{"compound": "Li8VO6", "space_group": "R-3, no. 148", "system": "(0001) plane strained biaxially by +0.75%", "method": "DFT-PBE", "maximum local spin moment [Bohr magnetons]": 1.066}
{"compound": "Zn2Fe3NiO8", "space_group": "R-3m", "method": "DFT-r2SCAN", "maximum local spin moment [Bohr magnetons]": 4.080}
{"compound": "Gd2Au6Zn3", "space_group": "R-3c, no. 167", "method": "PBE+U", "maximum local spin moment [Bohr magnetons]": 6.950}
{"compound": "Li2MnN2", "space_group": "P-3m1", "system": "+1.5% uniaxial strain along [1-100], other dimensions held", "method": "LAK", "maximum local spin moment [Bohr magnetons]": 3.127, "strain energy Es [meV/atom]": 1.756, "applied uniaxial stress (σ > 0 for tension) [GPa]": 4.908}
{"compound": "Co2NiCu2", "space_group": "P3m1", "system": "-0.75% uniaxial strain along [0001]", "method": "DFT-PBEsol", "maximum local spin moment [Bohr magnetons]": 1.610, "applied uniaxial stress (σ > 0 for tension) [GPa]": -2.402}
{"compound": "B2 CoAl", "method": "DFT (LDA)", "remark": "doubtful", "maximum local spin moment [Bohr magnetons]": 0.000}
{"compound": "VMo2As", "space_group": "I-42m", "method": "DFT-PBE", "maximum local spin moment [Bohr magnetons]": 0.000}
{"compound": "AuRuV2O7", "space_group": "C2, no. 5", "method": "DFT-PBE", "maximum local spin moment [Bohr magnetons]": 0.563}
{"compound": "HfNbV2O8", "space_group": "C2/m", "system": "spins alternating (110) planes", "method": "MS2", "maximum local spin moment [Bohr magnetons]": 1.616}
{"compound": "CoZnO2", "space_group": "P3m1, no. 156", "system": "ordered P3m1 structure with 33% unlike-atom pairs", "method": "DFT-PBEsol", "maximum local spin moment [Bohr magnetons]": 2.451}
{"compound": "Gd2O3", "space_group": "P-3m1, no. 164", "system": "at the lattice parameters of La2O3", "method": "DFT-PBE", "maximum local spin moment [Bohr magnetons]": 6.907}
{"compound": "Fe4O3F5", "space_group": "Amm2, no. 38", "system": "-1.5% [010] uniaxial strain", "method": "DFT-PBEsol", "maximum local spin moment [Bohr magnetons]": 3.738}
{"compound": "YCrO3", "space_group": "Pnma", "system": "+3% biaxial strain in the (001) plane, other dimensions held", "measured": "unstrained YCrO3 (Pnma): ordered moment = 2.96 μB (for Cr, 4.2 K)", "method": "DFT-PBEsol", "remark": "not the ground state", "maximum local spin moment [Bohr magnetons]": 2.381, "strain energy Es [meV/atom]": 26.76, "average in-plane normal stress (+ tensile, − compressive) [GPa]": 12.50}
{"compound": "MoTa2VO8", "space_group": "Cm, no. 8", "system": "(001) plane strained biaxially by +1%, remaining dimensions unchanged", "method": "HSEsol", "maximum local spin moment [Bohr magnetons]": 1.740}
{"compound": "Ag3NiO3", "space_group": "P42/mnm, no. 136", "method": "DFT-r2SCAN", "maximum local spin moment [Bohr magnetons]": 0.000}
{"compound": "Na2Cr3GaO8", "space_group": "C2/c, no. 15", "method": "DFT-r2SCAN", "maximum local spin moment [Bohr magnetons]": 2.850}
{"compound": "TiVO4", "space_group": "P21/c, no. 14", "method": "DFT-PBEsol", "maximum local spin moment [Bohr magnetons]": 0.700}
{"compound": "NiCoO2", "space_group": "R-3m, no. 166", "system": "at the lattice parameters of PdCoO2", "method": "DFT-PBEsol", "maximum local spin moment [Bohr magnetons]": 0.007}
{"compound": "HgP2Cr2O8", "space_group": "Fddd, no. 70", "method": "PBE+U", "maximum local spin moment [Bohr magnetons]": 3.690}
{"compound": "Mo2Co", "space_group": "Fm-3m, no. 225", "method": "MS2", "remark": "not the ground state; doubtful", "maximum local spin moment [Bohr magnetons]": 1.159}
{"compound": "RuNbO4", "space_group": "P21/c, no. 14", "method": "DFT-PBEsol", "maximum local spin moment [Bohr magnetons]": 0.214}
{"compound": "HfTi2VO8", "space_group": "Cmm2, no. 35", "method": "revPBE", "maximum local spin moment [Bohr magnetons]": 0.934}
{"compound": "WReS3Se", "space_group": "P3m1, no. 156", "method": "DFT-HSE06", "maximum local spin moment [Bohr magnetons]": 0.611}
{"compound": "GdFe4B", "space_group": "P6/mmm", "method": "PBE+U", "maximum local spin moment [Bohr magnetons]": 7.060}
{"compound": "Ba2RuTaO6", "space_group": "P4/mmm, no. 123", "method": "DFT-HSE06", "maximum local spin moment [Bohr magnetons]": 0.650}
{"compound": "Ni3Cd2Si3P6", "space_group": "I-43m, no. 217", "method": "DFT-PBE", "maximum local spin moment [Bohr magnetons]": 0.000}
{"compound": "VTe", "space_group": "Cmcm, no. 63", "system": "at the lattice parameters of VSe", "method": "DFT-r2SCAN", "maximum local spin moment [Bohr magnetons]": 2.208}
{"compound": "Gd2O2Se", "space_group": "P-3m1, no. 164", "system": "[0001] axis strained by +1.5%, remaining dimensions unchanged", "method": "PBE+U", "maximum local spin moment [Bohr magnetons]": 6.843}
{"compound": "CoFe2O4", "space_group": "Fd-3m", "system": "+0.5% biaxial strain in the (001) plane", "method": "LAK", "remark": "doubtful: the cell isn't fully relaxed", "maximum local spin moment [Bohr magnetons]": 4.159, "strain energy Es [meV/atom]": -178.4, "average in-plane normal stress (+ tensile, − compressive) [GPa]": 1.471}
{"compound": "VP2O7", "space_group": "P21, no. 4", "system": "(100) plane strained biaxially by +2.4%, remaining dimensions unchanged", "method": "DFT-PBE", "maximum local spin moment [Bohr magnetons]": 0.799, "strain energy Es [meV/atom]": 4.443, "average in-plane normal stress (+ tensile, − compressive) [GPa]": 2.795}
{"compound": "wolframite-type MnReO4", "space_group": "P2/c", "method": "DFT-r2SCAN", "maximum local spin moment [Bohr magnetons]": 4.420}
{"compound": "InSbNi2O6", "space_group": "R3, no. 146", "system": "(0001) plane strained biaxially by -3%", "measured": "InSbNi2O6 (R3): ordered moment = 1.89 μB (for Ni, at 1.7 K, by neutron diffraction, on a powder)", "method": "PBE+U", "maximum local spin moment [Bohr magnetons]": 1.767}